Calculated properties

WZ GaAs / DFT (PBE) / average volume per atom: 24.0 Å³/atom; vs experimental value: GaAs (F-43m): volume 22.59 Å³/atom (diffraction)
tetragonal Sr₂PbSnO₆ (space group P4/mmm) / DFT (PBEsol) / a-axis lattice constant: 4.147 Å / c-axis length: 8.306 Å / calculated density: 6.943 g/cc / mean nearest-neighbour distance: 2.218 Å
hexagonal Hf₇V (space group P6̄m2), +2% biaxial strain in the (0001) plane, other dimensions held / DFT (PBEsol) (remark: doubtful) / E(ε) − E(0): 13.06 meV/atom / mean biaxial stress (tension positive): 4.814 GPa
Pb5V4SnO15 (space group Cm) / DFT (r2SCAN) / magnetization M: 0.00 Bohr magnetons per atom
CaMgAsBr (space group Pmm2) / PET-OMat-S (machine-learned potential) / B0: 23 GPa
orthorhombic Pt₃Zn₅ (space group Pmm2), +1.5% biaxial strain in the (001) plane / optB88-vdW / electronic DOS in a window of about ±0.2 eV centered on the Fermi energy: 0.341 states/eV per atom
CoNiSi4 (space group R-3m), -0.75% uniaxial strain along [0001] / DFT (PBEsol) / calculated bandgap energy: 0.00 eV
orthorhombic Pb₂BiNbO₆ (space group Amm2), -1% uniaxial strain along [001] / DFT (PBE) / longest Nb–X distance (X = first-shell neighbor): 1.924 Å / mean ε_trans: 0.170 %
tetragonal Zr₃TiO₈ (space group P4̄m2) / rigid-ion Morse (force field) (remark: doubtful) / average volume per atom: 10.8 Å³/atom
rhombohedral AlBN₂ (space group R3m), +2% biaxial strain in the (0001) plane / DFT (PBEsol) / frequency of the lowest Γ-point optical mode (negative values denote imaginary frequencies): 300.0 cm-1
tetragonal AuInO₂ (space group P4/mmm) / vdW-DF2 (remark: doubtful: it includes the strain energy of another functional's geometry) / ΔEf: -0.34 eV/atom
rhombohedral AgAlPCl (space group R3m) / PBE+D3(BJ) / average volume per atom: 18.9 Å³/atom